crystal; space group; system; experimental value; functional; remark; highest phonon wavenumber at q = 0 (without LO–TO splitting) [1/cm]
B3 aluminum arsenide; -; +1.6% strain along the [001] axis, no transverse cell relaxation; unstrained AlAs (zinc blende, F-43m): highest zone-centre phonon 363 cm⁻¹ (Raman); PET-OMAD-S (machine-learned potential); without LO-TO splitting; 344
diamond cubic Si; Fd-3m; at 4 GPa; Si (diamond, Fd-3m) at ambient pressure: highest zone-centre phonon 15.56 THz, or 519 cm⁻¹ (Raman spectroscopy); PET-OMAD-S (machine-learned potential); without LO-TO splitting; 528
NbVN2; P-6m2; -; -; PET-OMAD-S (machine-learned potential); without LO-TO splitting; 638
zinc-blende beryllium selenide; -; -; BeSe (F-43m): highest zone-centre phonon 501 cm⁻¹ (film, Raman scattering); PBEsol; without LO-TO splitting; 510